When monoclinic SnZnSc2N4 (No. 6) is calculated with r2SCAN, the average volume per atom is 14 Å³ per atom.

We ran AM05 on Ta3Sn (Pm-3n) and found that its average volume per atom is 18 Å³ per atom. Experiment gives Ta3Sn (Pm-3n) a volume of 18.36 Å³/atom (diffraction).

When monoclinic SrBaGeS4 (No. 11) ([100] axis strained uniaxially by -2.4%) is calculated with MACE-MPA-0 (machine-learned potential), the average volume per atom is 27 Å³ per atom.

We ran HSE06 on Sc2Rh4ZnAl (P4/mmm) and found that its average volume per atom is 15 Å³ per atom.

When orthorhombic ordered In0.5Al0.5P0.5As0.5 (No. 25) is calculated with PBEsol, the average volume per atom is 24 Å³ per atom.

When C30H15IN9 (P1) (at 3 GPa) is calculated with rVV10, the average volume per atom is 10 Å³ per atom. When C30H15IN9 (P1) at ambient pressure is measured, the volume is 12.48 Å³/atom (293 K, diffraction).

When tetragonal Zn3Se2Te (No. 119) ([100] axis strained uniaxially by +1%) is calculated with PET-MAD-S 1.6 (machine-learned potential), the average volume per atom is 25 Å³ per atom.

We ran HSE06 on monoclinic ScO2 (No. 12) ((001) biaxial strain, ε = -2.4%) and found that its average volume per atom is 10 Å³ per atom.

We ran r2SCAN+SOC on monoclinic Y3CaLi2S6 (No. 12) and found that its average volume per atom is 21 Å³ per atom.

When rhombohedral ordered Sn0.5Si3Ge2.5C (No. 160) (at a pressure of 1.5 GPa) is calculated with PET-OMAD-S (machine-learned potential), the average volume per atom is 18 Å³ per atom.

We ran PET-MAD-S 1.6+D3(BJ) (machine-learned potential) on face-centered cubic Ar and found that its average volume per atom is 37 Å³ per atom.

When InAl2P2As (Imm2) is calculated with r2SCAN+SOC, the average volume per atom is 23 Å³ per atom.

When rock-salt GaN (Fm-3m) is calculated with PBEsol, the average volume per atom is 9 Å³ per atom. As measured, GaN (P63mc) has a volume of 11.52 Å³/atom (diffraction).

When monoclinic ZnBeCu4Ge2Se6Te2 (No. 6) is calculated with r2SCAN, the average volume per atom is 22 Å³ per atom.

When Mn2NiO8 (P-3) (spins parallel) is calculated with rev-vdW-DF2, the average volume per atom is 13 Å³ per atom.

When tetragonal PbTiSe (No. 129) is calculated with r2SCAN, the average volume per atom is 22 Å³ per atom.

We ran HSEsol on tetragonal NbAs (No. 109) ([110] axis strained uniaxially by -2.25%) and found that its average volume per atom is 17 Å³ per atom. When unstrained NbAs (I41md) is measured, the volume is 17.39 Å³/atom (diffraction).

We ran r2SCAN on tetragonal Pd8Zr (No. 139) (at a pressure of 8 GPa) and found that its average volume per atom is 15 Å³ per atom.

When monoclinic ordered Zr0.5Hf0.5S1.75Se0.25 (No. 8) (at a pressure of 8 GPa) is calculated with PBEsol, the average volume per atom is 20 Å³ per atom.

When monoclinic C7H3F2N (No. 11) (at a pressure of 2 GPa) is calculated with PET-OMAD-S+D3(BJ) (machine-learned potential), the average volume per atom is 10 Å³ per atom. In the lab, C7H3F2N (P21/m) at ambient pressure shows a volume of 11.80 Å³/atom (172 K, diffraction).

When HfPdFeGa (F-43m) is calculated with r2SCAN (remark: not the ground state), the average volume per atom is 15 Å³ per atom.

We ran r2SCAN on cubic PbAgLa2 (No. 225) and found that its average volume per atom is 30 Å³ per atom.

When CH3SiNO (Pnma) is calculated with rVV10, the average volume per atom is 12 Å³ per atom.

We ran r2SCAN+D3(BJ) on trigonal InSbTe3 (No. 156) and found that its average volume per atom is 32 Å³ per atom.

We ran r2SCAN on tetragonal GaPt6Ta (No. 123) and found that its average volume per atom is 15 Å³ per atom.

We ran PBEsol on Co6PtPd (Cm) and found that its average volume per atom is 12 Å³ per atom.

We ran PET-OMAD-S (machine-learned potential) on wurtzite-derived Mg2PN3 ([010] axis strained uniaxially by +1.2%) and found that its average volume per atom is 11 Å³ per atom. In the lab, unstrained Mg2PN3 (Cmc21) shows a volume of 10.87 Å³/atom (diffraction).

We ran PBEsol on hexagonal AuZnSb (No. 186) and found that its average volume per atom is 21 Å³ per atom.

We ran SevenNet-0 (machine-learned potential) on BaCu4Se3 (Cmcm) (+3% biaxial strain in the (100) plane) and found that its average volume per atom is 21 Å³ per atom.

We ran SevenNet-0 (machine-learned potential) on tetragonal Pt2MnSc (No. 123) and found that its average volume per atom is 16 Å³ per atom.

When Cu2CrSiSe4 (Pmn21) is calculated with r2SCAN, the average volume per atom is 22 Å³ per atom.

We ran PBEsol+SOC on rhombohedral Al3PtTa2 (No. 166) and found that its average volume per atom is 15 Å³ per atom.